Simulation summary

Q: What does SevenNet-0 (machine-learned potential) give for Cd₄ZnO₅ (R3̄m, #166)?
A: The minimum optical phonon frequency ω_min at the Γ point (imaginary modes negative) is 51.46 1/cm.

Task: estimate the r²SCAN result for ZrCr2MoN4 (P3m1) (remark: not the ground state).
Answer: net magnetic moment μ 0.71 μ_B/atom

Q: What does rev-vdW-DF2 give for NbMoSeTe₃ (P3m1, #156)?
A: The electronic density of states near the Fermi level (within about 0.2 eV) is 0.670 states/eV per atom.

Task: estimate the r²SCAN result for Nb₄C₃Si MAX phase (uniaxial [0001] strain of -3%, laterally clamped).
Answer: uniaxial stress σ (positive in tension) -12.44 GPa

Q: What does AM05 give for H₂InFeO₄ (Pm, #6) (remark: not the ground state)?
A: The net magnetic moment μ is 0.62 μ_B/atom.

Q: What does GGA-PBE give for MnZn₅O₆ (P3m1, #156) (-1.5% uniaxial deformation along [112̄0])?
A: The electronic density of states near the Fermi level (within about 0.4 eV) is 0.058 states/eV per atom, the spin polarization near the Fermi level is 66.80 %, the highest spin magnetic moment among all atomic sites is 4.316 μ_B, the energy relative to the unstrained structure is 0.995 meV atom⁻¹ and the uniaxial stress σ (positive in tension) is -1.586 GPa.

Task: estimate the r²SCAN result for SiGe (Amm2, #38).
Answer: minimum optical phonon frequency ω_min at the Γ point (imaginary modes negative) 79.89 1/cm

Task: estimate the GGA-PBE result for WCrO₄ (Immm, #71) (under +1.5% shear between [001] and [010]).
Answer: avg. NN distance rNN 1.957 Å, shortest center-to-vertex distance in the O coordination polyhedron 1.930 Å and distance from oxygen to the furthest atom in its first coordination sphere 2.020 Å

Task: estimate the r²SCAN result for HfZrO₄ (I4̄m2, #119) (under +3% shear between [110] and [001]).
Answer: calculated lowest direct bandgap 4.854 eV

Task: estimate the PET-MAD-S 1.6 (machine-learned potential) result for MgZn (Pm-3m) (at 7.5 GPa) (remark: without LO-TO splitting).
Answer: highest Γ-point phonon frequency 267 1/cm

Task: estimate the GGA-PBE result for a 2D form of SnPtTe₄.
Answer: ionization energy 4.85 eV

Q: What does GGA-PBE give for Co₂PbBi₃ (Pnnm, #58)?
A: The volume per atom is 23.9 Å^3/atom.

Q: What does PBE0@PBE give for a 2D form of In₄Ga₂Se₅S (remark: doubtful)?
A: The ionization energy is 6.81 eV.

Q: What does PW91 give for BaGa₂ZrO₆ (P4/mmm, #123) (lattice parameters set to BaAl₂ZrO₆ values)?
A: The electron effective mass m* is 0.56 m0.

Experimentally, Cd0.5Zn0.5S0.5Se0.5 (wurtzite, P63mc) has a band gap of 2.45 eV (film, 300 K, optical transmission).
Task: estimate the HSE06@PBE result for CdZnSSe (Pmm2, #25) (uniaxial [010] strain of +3.6%, laterally clamped).
Answer: calculated lowest direct bandgap 1.722 eV

Task: estimate the GGA-PBEsol result for TaNbO₅ (Pm, #6) (biaxially strained by -2% in the (001) plane).
Answer: distance from oxygen to the furthest atom in its first coordination sphere 2.169 Å and out-of-plane strain normal to (001) 1.254 %